formula; symmetry; case; method; result; observed
CuPt-ordered InGaP2; R3m; (11-20) surface, 6.1 Å film; HSE06@PBE; electron affinity χ 4.5 eV; -
BiCdS2Cl; #62; -; DFT (PBEsol); "a 9.362 angstrom; lattice constant b 3.952 angstrom; c-axis lattice parameter 12.51 angstrom; calculated density 6.043 g/cm^3; avg. NN distance r_NN 2.600 angstrom; minimum distance between any two atoms 2.547 angstrom"; a = 9.541 Å (293.15 K, X-ray diffraction, on the paper's own axes)
Si2AsP; -; atomically thin sheet; DFT (PBE); "avg. NN distance r_NN 2.317 angstrom; separation of the outermost nuclei along the surface normal 4.801 angstrom; a 3.614 angstrom; lattice constant b 20.96 angstrom; average nearest-neighbor distance around P (CN = 3) 2.297 angstrom; average nearest-neighbor distance around As (CN = 3) 2.401 angstrom"; -
copper oxide CuO; #131; (1 0 1) slab, 7.7 Å thick layer; PET-OMat-S (machine-learned potential); E_surf 0.7 J/m^2; -
tungsten molybdenum silicide W3MoSi8; #10; substitutional In on the Si site (site 1 of 4), 6.25% In doping; DFT (PBEsol); "a 4.571 angstrom; lattice constant b 4.551 angstrom; c-axis lattice parameter 7.901 angstrom; mean distance between the dopant and its 10 nearest neighbours 2.702 angstrom; lattice volume change on a per-atom basis 2.689 %"; -
TiZrHfSiO8; #119; -; DFT (PBE); effective mass of electrons 1.78 m₀; -
Cu3Au-type Pt3Mn; -; substitutional Au on the Mn site, 1-in-8 replacement; SevenNet-0 (machine-learned potential); energy of substitution 1.6 eV; -
intermetallic ThAl3; #194; neutral Th-on-Al antisite, supercell of 24 atoms; DFT (PBEsol); D(E) averaged from about 0.4 eV below to about 0.4 eV above E_F 0.580 states/eV per atom; -
tantalum selenide Ta2Se; #129; substitutional Hf on the Ta site (8-fold site), 1-in-16 replacement; PBE+D3(BJ); energy of substitution -1.1 eV; -
wurtzite CdSe; -; (10-10) slab, 3.8 Å thick layer; WC; electron affinity χ 3.8 eV; CdSe (P63mc): electron affinity 4.95 eV (approximate value)
thorium copper silicide ThCu2Si2; #139; -; r2SCAN meta-GGA; D(E) averaged from about 0.4 eV below to about 0.4 eV above E_F 0.266 states/eV per atom; -
intermetallic RhPtPb4; #97; -; DFT (PBE); volume 24 Å^3/atom; -
AlIn2P2Sb; #44; (1 0 0) slab, 6.3 Å thick layer; PBEsol+D3(BJ); electron affinity χ 4.7 eV; -
aluminum gallium antimonide AlGaSb2; #115; -; PET-OMat-S (machine-learned potential); Debye temperature Θ_D from the average sound velocity 266.8 K; -
intermetallic PdPtSn8; #21; (1 0 0) slab, 12.9 Å thick layer; DFT (PBEsol); E_surf 0.9 J/m^2; -
vanadium tantalum carbide VTaC2; #166; substitutional Ti on the Ta site, 1-in-7 replacement; DFT (PBE); "a 3.067 angstrom; c-axis lattice parameter 14.88 angstrom; mean distance between the dopant and its 6 nearest neighbours 2.177 angstrom; lattice volume change on a per-atom basis -0.821 %"; -